Computed values

Crystal  Space group  expt.  Theory  Cell volume per atom [Å³ per atom]
CV2  Pbcn  volume = 10.99 Å³/atom (diffraction)  PET-OMAD-S (machine-learned potential)  10.6